| compound | space group | system | method | remark | result | measured |
|---|---|---|---|---|---|---|
| ordered CdTe0.75Se0.25 | P-43m | - | Stillinger-Weber (force field) | without LO-TO splitting | highest phonon wavenumber at q = 0 (without LO–TO splitting) 228 cm⁻¹ | - |
| CuAgCo | Imm2 | under 3 GPa | MACE-MPA-0 (machine-learned potential) | - | atomic volume 13.5 A^3/atom | - |
| ordered CGe2.5Si2.5 | P3m1 | - | revTPSS | doubtful: it includes the strain energy of another functional's geometry | ΔHf 0.38 eV atom⁻¹ | - |
| ordered PbS0.2Te0.8 | C2/m | - | MACE-MPA-0 (machine-learned potential) | - | atomic volume 33.7 A^3/atom | - |
| Ga2Sc2As3N | I4/mmm | - | MACE-MPA-0 (machine-learned potential) | without LO-TO splitting | highest phonon wavenumber at q = 0 (without LO–TO splitting) 503 cm⁻¹ | - |
| Zn3MnSeTe3 | Amm2 | under 4 GPa | DFT-PBEsol | - | net magnetization 0.62 Bohr magnetons per atom | - |
| La3Al3N2O6 | Cm | +3% uniaxial strain along [010], other dimensions held | DFT-PBEsol | - | mh* (harmonic average over directions) 3.704 mₑ; energy relative to the unstrained structure 8.165 meV/atom; σ_uniaxial (tensile > 0) 5.964 GPa | - |
| Zn5V4 | I4/mmm | - | DFT-PBEsol | - | density of electronic states g(E) within roughly 0.2 eV on either side of the Fermi level 0.693 states/eV per atom | - |
| ordered In0.75Ga0.25Sb | R3m | - | DFT-PBE | - | ΔHf -0.12 eV atom⁻¹ | - |
| Sb2Te3 | - | 2D sheet, biaxial in-plane strain ε = +1% | HSE06@PBE | doubtful: the step to a band edge, which was taken from another method's bands, may not hold here | ionization potential (IP) 5.10 eV | - |
| ordered AlP0.75As0.25 | Amm2 | (001)-plane biaxial strain: -1% | DFT-PBE | - | min. optical phonon freq. at Γ (imag. as negative) 83.66 cm⁻¹; orientationally averaged electronic relative permittivity εr,∞ 8.441; directionally averaged long-wavelength refractive index 2.905 | - |
| ordered BiSbS1.5Te1.5 | Cm | (010)-plane biaxial strain: +2% | PBE+D3(BJ) | - | atomic volume 29.4 A^3/atom | - |
| AuSrSi3 | I4mm | - | DFT-r2SCAN | - | min. optical phonon freq. at Γ (imag. as negative) 104.8 cm⁻¹ | - |
| Cu3Au-type MnNi3 | - | - | DFT-PBE | - | density of electronic states g(E) within roughly 0.2 eV on either side of the Fermi level 0.991 states/eV per atom; spin polarization ratio near the Fermi energy 3.82 %; VRH shear modulus G 93.86 GPa; VRH-averaged elastic modulus E 238.9 GPa; elastic constant C11 248.9 GPa; elastic constant C12 138.2 GPa | - |
| Mg3CTe | Pm-3m | +1.6% biaxial strain in the (001) plane | PBE0@PBE | - | computed lowest direct band-gap energy E_dir 1.967 eV | - |
| BaTiCO | P3m1 | - | PW91 | - | mh* (harmonic average over directions) 1.907 mₑ | - |
| cubic RuSrO3 | Pm-3m | - | PET-OMat-S (machine-learned potential) | - | longitudinal wave velocity of the polycrystalline aggregate 6.064 km/s; aggregate shear-wave velocity VS 3.107 km/s; Debye temperature (elastic) 446.3 K | RuSrO3 (Pnma): longitudinal speed of sound 6.312 km/s (polycrystal, 295 K, experimental column of Table IV), transverse speed of sound 3.08 km/s (at 97% of the theoretical density, at room temperature, by ultrasonic pulse-echo, on a sintered polycrystal), Debye temperature 413 K (polycrystal, calorimetric, T^3 term of the low-temperature specific heat) |
| PdCo2 | Immm | - | PW91 | - | net magnetization 1.26 Bohr magnetons per atom | - |
| YScAlN3 | P3m1 | -1.2% uniaxial strain along [1-100] | DFT (LDA) | - | lattice parameter a 3.132 Å; unit cell dimension c 7.666 Å; density ρ 5.132 g/cc; mean nearest-neighbor separation 2.168 Å; minimum first-shell distance around Y 2.315 Å; maximum distance from Y to its first-shell neighbors 2.328 Å | - |
| MoW3Se8 | - | sheet | LAK | - | electron affinity χ 3.79 eV | - |
| BiTlCl4 | Cmmm | - | DFT-PBEsol | - | average electron effective mass 0.49 mₑ | - |
| Mo3SSe3Te2 | - | 2D sheet | HSE06@PBE | doubtful | ionization potential (IP) 5.33 eV | - |
| cubic BN | - | (001)-plane biaxial strain: -0.8% | DFT-r2SCAN | - | energy relative to the unstrained structure 2.336 meV/atom; mean in-plane stress σ∥ (positive = tensile) -7.624 GPa | - |
| InCdAg2 | Pmm2 | - | DFT-PBE | - | ΔHf -0.04 eV atom⁻¹ | - |
| Ag3Na2Cl5 | C2/m | -3% (100) biaxial strain, out-of-plane dimension fixed | DFT-PBEsol | - | computed lowest direct band-gap energy E_dir 1.723 eV | - |
| Ni6MnV | Pmm2 | - | SevenNet-0 (machine-learned potential) | - | min. optical phonon freq. at Γ (imag. as negative) 133.9 cm⁻¹ | - |
| H2SeO3 | P1 | under 6 GPa | GLLB-SC | - | average electron effective mass 1.06 mₑ | - |
| YNaAsBr | P4/mmm | (001)-plane biaxial strain: -2% | optB88-vdW | - | atomic volume 24.5 A^3/atom | - |
| InBSb2 | R3m | - | PW91 | - | atomic volume 27.4 A^3/atom | - |
| TaSiC2 | Pm | uniaxial strain ε = -0.75% along [001] | DFT-r2SCAN | - | maximum distance from Ta to its first-shell neighbors 2.173 Å; mean lateral strain ε_lat 0.245 % | - |
| ordered Mo0.25W0.75Se1.5Te0.5 | - | 2D sheet, +2% in-plane uniaxial strain perpendicular to the shortest lattice vector | HSE06@PBE | - | computed lowest direct band-gap energy E_dir 1.820 eV | - |
| Ni7Co2Fe3 | P-4m2 | - | MEAM (force field) | - | VRH shear modulus G 90.88 GPa; VRH-averaged elastic modulus E 235.6 GPa; elastic constant C11 283.8 GPa; elastic constant C12 144.9 GPa; elastic constant C13 148.2 GPa; elastic constant C33 284.9 GPa | - |